SnPbSSe, two-dimensional structure, -1.5% in-plane biaxial strain by HSE06@PBE (remark: doubtful) => E_vac − E_VBM 4.7 eV
ReMnAl₂Sn₂ in P4̄m2 by DFT-PBE => magnetic moment per atom 0.5 Bohr magnetons per atom
Zr₂CrB₂ in P4/mbm by PET-OMat-S (machine-learned potential) (remark: not the ground state) => B_0 171 GPa
Li₂Ca₂PAs in Pmm2 by DFT-PBE => ρ 2.652 g/cm³, avg. NN distance r_NN 2.657 Å, cell parameter a 4.059 Å, unit-cell edge length b 4.221 Å, unit-cell edge length c 7.306 Å, average distance from the Ca site to its 12 nearest neighbors 3.171 Å
SrYCo₄C₄ in F222, (001) biaxial strain, ε = -3% by DFT-PBE => density of electronic states g(E) within roughly 0.2 eV on either side of the Fermi level 0.710 states/eV per atom
SrTiO₃ in R3m by DFT-PBE => static dielectric constant 119; vs measured: SrTiO3 (Pm-3m): static permittivity 310 (293 K)
NbOs₂Al in Fm3̄m by DFT-PBEsol => volume 15 Å3/atom
Al₂SeS in P6̄m2 by vdW-DF => formation energy per atom -1.0 eV/atom
LiFeP₂O₇ in P2₁, (001) biaxial strain, ε = -3% by CHGNet 0.3.0 (machine-learned potential) => strain energy per atom 5.742 meV/atom, average of the two in-plane principal stresses (tension taken as positive) -2.541 GPa
SiGeO₄ in Pmn2₁ by DFT-PBE => hole effective mass (harmonic mean over directions) 1.329 m₀
Ti2SiGe in P2/m, +3% biaxial strain in the (001) plane, other dimensions held by DFT-PBEsol => lowest zone-center optical phonon frequency (negative if imaginary) 73.01 1/cm
SrIn₂S₄ in Cccm, [010]–[100] shear strain: +4.5% by DFT-PBE => hole effective mass (harmonic mean over directions) 0.902 m₀, strain energy per atom 2.788 meV/atom, shearing stress 0.741 GPa
CdZn₅S₃Te₃ in P3m1 by Stillinger-Weber (force field) => volume 25 Å3/atom
HgS in P6₃mc by PET-OMat-S (machine-learned potential) => volume 27 Å3/atom; vs measured: HgS (F-43m): volume 25.05 Å³/atom (diffraction)
In₂SeS in P6̄m2, (0001) biaxial strain, ε = -1% by PBE0@PBE => theoretical direct gap E_g,dir 2.138 eV
Ti₄GeSi₇ in C2 by DFT-PBEsol => min. Si–1NN distance 2.494 Å, maximum first-shell Si–neighbour separation r_max 3.217 Å
wurtzite GaSb in P63mc by RPBE => formation energy per atom -0.2 eV/atom; vs measured: GaSb (F-43m): formation enthalpy -41.9 kJ/mol, or -0.217 eV per atom
zinc blende GaN, at 10 GPa by DFT-PBEsol => Hill shear modulus 107.3 GPa, polycrystalline Young's modulus (Hill) 278.6 GPa, ΔH relative to P63/mmc -214.1 meV/atom; vs measured: GaN (F-43m): Young's modulus 293 GPa (film, Berkovich nanoindentation); GaN (P63mc) at ambient pressure: shear modulus 120 GPa (isotropic average)
MgAu2Al in P63/mmc, -3% uniaxial strain along [0001], other dimensions held by EAM (force field) => strain energy per atom 9.265 meV/atom, σ (uniaxial, tension positive) -5.475 GPa
CdSnO₂ in P4mm, at 1 GPa by rev-vdW-DF2 => volume 17 Å3/atom
InB3N4 in Imm2 by r2SCAN+D3(BJ)-ATM (remark: doubtful: the gap is so narrow that the bands may be inverted) => electron effective mass 0.64 m₀
SnSb2Te4, sheet by hybrid DFT (HSE06) (remark: doubtful: the step to a band edge, which was taken from another method's bands, may not hold here) => theoretical E_gap 0.8 eV
Zn4TeSe3 in P-43m by PET-OMAD-S (machine-learned potential) (remark: without LO-TO splitting) => highest optical phonon frequency at Γ 203 1/cm
LaCo₂GeSi in I4mm by DFT-PBE => cell parameter a 4.017 Å, unit-cell edge length c 10.34 Å, ρ 7.117 g/cm³, avg. NN distance r_NN 2.477 Å